Calculated properties

| formula | space group | case | functional | remark | result | experimental value |
|---|---|---|---|---|---|---|
| ScAlO3 | R3 | R3 order with 71% unlike pairs | rigid-ion Morse (force field) | - | bulk modulus B 225 GPa | ScAlO3 (orthorhombic perovskite, Pnma): bulk modulus = 232 GPa (298 K) |
| magnesium molybdenum oxide (MgMoO₃) | Cmcm, #63 | - | MACE-MPA-0 (machine-learned potential) | doubtful: it relaxed to a cell whose proportions differ from the given one's by over 8%; without LO-TO splitting | highest Γ-point phonon frequency 557 1/cm | - |
| C15 Au₂Na | - | uniaxial strain ∥ [110]: -0.75% | PET-OMAD-S (machine-learned potential) | - | strain energy 0.287 meV atom⁻¹; uniaxial stress (tension positive) -0.633 GPa | - |
| zinc gallium aluminum oxide (ZnGaAlO₄) | Imma, #74 | - | DFT-PBEsol | - | atomic volume 9.9 Å³ per atom | - |
| ordered AlAs₀.₅Sb₀.₅ | P4̄m2, #115 | (001) in-plane biaxial strain of +3%, no out-of-plane cell relaxation | DFT-PBEsol | without LO-TO splitting | highest Γ-point phonon frequency 333 1/cm | - |
| neodymium cobalt boride (NdCo₄B) | P6/mmm, #191 | - | DFT-PBE | - | ΔHf -0.22 eV per atom | - |
| ordered InP₀.₂As₀.₈ | I4̄m2, #119 | - | DFT-PBEsol | - | atomic volume 27.6 Å³ per atom | - |
| cadmoselite (cadmium selenide) | - | - | DFT-PBEsol | - | G_Hill 14.81 GPa; Hill Young's modulus EH 40.58 GPa; second-order elastic constant C11 72.93 GPa; second-order elastic constant C12 44.50 GPa; second-order elastic constant C13 37.99 GPa | shear modulus = 15.3 GPa, Young's modulus = 42.17 GPa (polycrystal, 295 K, from pulse-echo speeds of sound), C11 = 74.1 GPa, C12 = 46.09 GPa (wurtzite, single crystal, 298 K, adiabatic), C13 = 39.3 GPa (hexagonal, single crystal, constant electric field) |